Calculations on GeS2 (space group P42/nmc) with r2SCAN+D3(BJ) yield a volume of 22.1 A^3/atom. Experiment gives GeS2 (I-42d) a volume of 22.88 Å³/atom (diffraction).
Calculations on ordered Al0.75In0.25N (space group Amm2, no. 38) with DFT (r2SCAN) yield a volume of 12.1 A^3/atom.
Calculations on ordered PbS0.6Se0.4 (space group I4/mmm, no. 139) with hybrid DFT (HSE06) yield a volume of 27.7 A^3/atom.
With WC, we obtain for PbSn3Te4 (space group Cmmm, no. 65) a volume of 32.2 A^3/atom.
Calculations on CdK2S4Sn (space group I-4, no. 82) with DFT (PBEsol) yield a volume of 28.2 A^3/atom.
With CAM-B3LYP, we obtain for CoF6MgNa2 (space group R3, no. 146) a volume of 11.7 A^3/atom.
With MS0, we obtain for La4Hf3 (space group I4/mmm) a volume of 28.8 A^3/atom.
Calculations on Ag3Fr4NaS4 (space group C2/m, no. 12) with PET-MAD-S 1.6+D3(BJ) (machine-learned potential) yield a volume of 34.8 A^3/atom.
Calculations on BiNiO4 (space group I41md, no. 109) with CHGNet 0.3.0 (machine-learned potential) yield a volume of 12.4 A^3/atom.
With BLYP, we obtain for Hg6SSe4Te (space group Cm, no. 8) a volume of 33.9 A^3/atom.
With DFT (PBEsol), we obtain for Ag2AlGaPt2 (space group Pm, no. 6) a volume of 15.3 A^3/atom.
With DFT (r2SCAN), we obtain for C5Ta2Ti4 (space group C2/m, no. 12) a volume of 11.5 A^3/atom.